{"formula": "Ca2AuN", "sg": "Fm-3m", "case": "under an applied pressure of 10 GPa", "xc": "HSE06@PBE", "theoretical band gap [eV]": 0.91}
{"formula": "Co3Pt2Cu3", "sg": "P4mm", "case": "-2% biaxial strain in the (001) plane", "xc": "DFT-r2SCAN", "theoretical band gap [eV]": 0.00}
{"formula": "Hf2GeSiO8", "sg": "C2", "xc": "HSE06@PBE", "theoretical band gap [eV]": 6.25}
{"formula": "Cu2ZnSnO4", "sg": "P4mm", "case": "at 1.5 GPa", "xc": "PBE+D3(BJ)+U", "theoretical band gap [eV]": 0.00}
{"formula": "K2AgSbS4", "sg": "Fddd", "xc": "HSE06@PBE", "theoretical band gap [eV]": 2.72}
{"formula": "Ge2Sb2Te5", "sg": "Cm", "case": "+3.6% biaxial strain in the (100) plane", "xc": "HSE03", "theoretical band gap [eV]": 0.00, "lab value": "unstrained Ge2Sb2Te5 (hexagonal, P-3m1): optical gap 0.5 eV"}
{"formula": "Ga2AlBP4", "sg": "Pmm2", "xc": "HSE06@PBE", "theoretical band gap [eV]": 1.73}
{"formula": "GeSi4C5", "sg": "P3m1", "xc": "HSE06@PBE", "theoretical band gap [eV]": 2.49}
{"formula": "beta-GaAlO3", "sg": "C2/m", "xc": "HSE06@PBE", "theoretical band gap [eV]": 4.76, "lab value": "GaAlO3 (alloy, R-3c): band gap 6.45 eV (film, XPS energy-loss onset)"}
{"formula": "WSSe", "sg": "P-6m2", "xc": "rev-vdW-DF2", "theoretical band gap [eV]": 0.79, "lab value": "WSSe (P3m1): optical gap 1.9 eV (film, 1 layer, 0 K, photoluminescence)"}
{"formula": "gamma-gallium selenide", "case": "-1% (0001) biaxial strain", "xc": "HSE06@PBE", "theoretical band gap [eV]": 1.95, "lab value": "unstrained GaSe (R3m): band gap 2.1 eV (Photoluminescence)"}
{"formula": "cadmium antimonide", "sg": "P63/mmc", "xc": "DFT-r2SCAN", "theoretical band gap [eV]": 0.00, "lab value": "CdSb (orthorhombic, Pbca): band gap 0.48 eV"}